Simulation summary

compound  symmetry  system  method  average volume per atom [Å3/atom]  experiment
Cr3Ru3P2  Pm  +1% biaxial strain in the (010) plane  PET-MAD-S 1.6 (machine-learned potential)  13  -
MgZn2O3  Cm  +2% biaxial strain in the (010) plane  MACE-MPA-0+D3(BJ) (machine-learned potential)  12  -
ordered Mg0.5Zn0.5O  P3m1  -2% uniaxial strain along [0001]  rigid-ion Morse (force field)  12  -
Zr3NbC4  R-3m  -0.5% biaxial strain in the (0001) plane  PET-OMAD-S (machine-learned potential)  12  -
BeCo2Ge  Fm-3m  -  MACE-MPA-0 (machine-learned potential)  10  -
MoSeTe  P-3m1  -  PET-OMAD-S+D3(BJ) (machine-learned potential)  21  -
ordered Mg0.25Hg0.25Zn0.5Te  Cm  -  PET-OMat-S (machine-learned potential)  33  -
In2Al2BN5  R3m  at 6 GPa  DFT (PBE)  11  -
ordered AlP0.5As0.5  P3m1  -  DFT-LDA  21  -
ordered Cs0.5Rb0.5Au  Fm-3m  -  rev-vdW-DF2  36  -
ordered Mg0.5Cd0.25Zn0.25O  Pm  -  r2SCAN meta-GGA  13  -
θ-Ni2Si  P63/mmc  -  DFT-LDA  10  volume = 10.51 Å³/atom (diffraction)
Ta3Co2NiSi3  P3m1  -  PET-OMat-S (machine-learned potential)  15  -
antimony  Pm-3m  at 1.5 GPa  DFT (PBE)  29  Sb (Pm-3m) at ambient pressure: volume = 31.55 Å³/atom (diffraction)
Li4SbNbO6  C2  -  DFT (PBE)  11  -
CsCl-type ruthenium monosilicide  Pm-3m  -  DFT (PBE)  13  -
ordered CdS0.8Se0.2  I4/mmm  -  DFT-LDA  20  -
Y2VAs2O2  P-6m2  at 2.5 GPa  DFT (PBE)  17  -
YScGaN3  P3m1  +0.75% biaxial strain in the (0001) plane  PET-OMat-S+D3(BJ) (machine-learned potential)  12  -
CdZn5O6  Cm  -  DFT (PBE)  13  -
TmFeGa4  Cmcm  -  DFT (PBE)  17  -
FeNiB2  Amm2  -  DFT (PBE)  8  -
SrHfH6  C2/m  -  DFT-LDA  8  -
Ni2Cu3  C2/m  -  DFT (PBEsol)  11  -